r2SCAN+rVV10 with independent particles and HSE06's gap run on alpha-SnSe (Pnma), on the r2SCAN+rVV10 structure finished: electronic part of the relative permittivity (εel) = 14.8 [expt.: electronic permittivity 16 (single crystal, along c, 295 K, far-infrared reflectance)]
GGA-PBEsol run on ZrSeS (P3m1) finished: a = 3.679 Å, lattice constant c = 6.024 Å
GGA-PBEsol run on AlHfAu2 (Fm-3m) finished: a = 6.537 Å [expt.: a = 6.55 Å (Cu2AlMn type, from two-phase alloy of this nominal composition, X-ray powder diffraction)]
vdW-DF-cx run on L10 AlTi finished: K0 = 119 GPa [expt.: AlTi (γ, P4/mmm): bulk modulus 110 GPa (298 K)]